Computed values

- Cd<sub>5</sub>SeTe<sub>4</sub> (space group R3m): GGA-PBEsol average electron effective mass 0.05 m_0
- In2Te (space group R-3m): HSE computed band gap 0.00 eV
- B1 ScSe, (110) in-plane biaxial strain of +0.75%: SevenNet-l3i5 (machine-learned potential) E(ε) − E(0) 0.784 meV per atom, average in-plane stress (σ<sub>xx</sub> + σ<sub>yy</sub>)/2 (tensile > 0) 0.807 GPa
- Mg<sub>2</sub>Cd<sub>2</sub>SeTe<sub>3</sub> (space group R3m): GGA-PBEsol enthalpy of formation -0.64 eV/atom
- HgCd<sub>3</sub>Mg<sub>2</sub>Te<sub>6</sub> (space group P3m1): GGA-PBEsol elastic constant C<sub>13</sub> 26.79 GPa, elastic constant C<sub>33</sub> 62.79 GPa, elastic constant C<sub>44</sub> 11.31 GPa, ν (Hill average) 0.350, polycrystalline longitudinal sound velocity 3.220 km s⁻¹, transverse acoustic velocity v<sub>T</sub> in polycrystalline form 1.547 km s⁻¹
- Ga4P3As (space group P3m1): N12 computed band gap 1.17 eV; vs experiment: GaP0.75As0.25 (alloy, F-43m): band gap 2.12 eV (300 K, indirect, single-crystal epitaxial film, optical measurement)
- CuZrMg<sub>2</sub> (space group P4/mmm): GGA-PBEsol enthalpy of formation 0.01 eV/atom
- AgCsPo (space group P4/nmm), (001) in-plane biaxial strain of +1%: PBEsol+D3(BJ)-ATM+SOC (remark: without LO-TO splitting) highest phonon wavenumber at q = 0 (without LO–TO splitting) 102 1/cm
- Ga<sub>2</sub>Zn<sub>3</sub> (space group P-3m1): PET-OMat-S (machine-learned potential) (remark: without LO-TO splitting) highest phonon wavenumber at q = 0 (without LO–TO splitting) 159 1/cm
- zinc-blende ScN: GGA-PBEsol V/N 14.2 A^3/atom; vs experiment: ScN (Fm-3m): volume 10.94 Å³/atom (diffraction)
- Sn2ZrSe6 (space group R-3): optB88-vdW density of states within about 0.2 eV of the Fermi energy 0.160 states/eV per atom
- BSe (space group P-3m1): vdW-DF3-opt2 computed band gap 1.85 eV
- WScSr<sub>2</sub>S<sub>3</sub>O<sub>3</sub> (space group Cm): GGA-PBEsol bulk modulus B<sub>0</sub> 98 GPa
- PbHgS<sub>2</sub> (space group Cm): PET-OMat-S (machine-learned potential) enthalpy of formation -0.24 eV/atom
- Ga<sub>2</sub>NbZr<sub>3</sub>C<sub>2</sub> (space group P3m1): PET-OMat-S (machine-learned potential) shear modulus (VRH average) 83.19 GPa, Hill-averaged Young's modulus 205.3 GPa, elastic constant C<sub>11</sub> 247.7 GPa, elastic constant C<sub>12</sub> 79.37 GPa, elastic constant C<sub>13</sub> 75.44 GPa, elastic constant C<sub>33</sub> 207.0 GPa
- Al<sub>2</sub>In<sub>3</sub>Sb<sub>2</sub>As<sub>3</sub> (space group R3m), [1-100] axis strained uniaxially by -2%: r2SCAN0+SOC computed band gap 0.84 eV